[MACE-MPA-0 (machine-learned potential)] AlFeP2S6, sheet: enthalpy of formation = -0.43 eV atom⁻¹
[WC] monoclinic Mg2CdZnO4 in Pm (remark: doubtful: it includes the strain energy of another functional's geometry): enthalpy of formation = -1.93 eV atom⁻¹
[LAK] NiWO4 in P2/c (remark: doubtful: it includes the strain energy of another functional's geometry): enthalpy of formation = -2.17 eV atom⁻¹ [experiment: formation enthalpy = -1127 kJ/mol]
[SevenNet-l3i5 (machine-learned potential)] hexagonal ordered Ta0.5Nb0.5N in P-6m2: enthalpy of formation = -1.15 eV atom⁻¹
[DFT-r2SCAN] monoclinic Li4Mg2Ag8ZnCd in P2/m (remark: doubtful: it includes the strain energy of another functional's geometry): enthalpy of formation = -0.17 eV atom⁻¹
[MACE-MPA-0 (machine-learned potential)] orthorhombic CdHg3S2Te2 in Cmm2: enthalpy of formation = -0.24 eV atom⁻¹
[SCAN] tetragonal yttrium tantalate (YTaO4) in I-4m2 (remark: doubtful: it includes the strain energy of another functional's geometry): enthalpy of formation = -3.49 eV atom⁻¹ [experiment: YTaO4 (M' monoclinic, P2/c): formation enthalpy = -2067 kJ/mol (powder, 298 K, oxide melt solution calorimetry with literature oxide enthalpies)]
[PET-OMAD-S (machine-learned potential)] orthorhombic Al2GaAs3 in Cmc21: enthalpy of formation = -0.38 eV atom⁻¹